When monoclinic Bi₃AsTe₆ [Cm, no. 8] is calculated with HSE06, the computed min. direct gap is 0.78 eV.
We ran HSE06 on BaGa2Se4 [Cccm] and found that its computed min. direct gap is 2.92 eV and its computed E_gap with SO coupling is 2.66 eV.
When orthorhombic SrUO₄ (strontium monouranate) [Pbcm, no. 57] is calculated with PBEsol, the computed min. direct gap is 2.09 eV.
When Gd2MoO6 [C2/c] is calculated with HSE06, the computed min. direct gap is 3.46 eV. In experiments on it, the band gap is 3.28 eV (powder, absorption edge from reflection spectrum).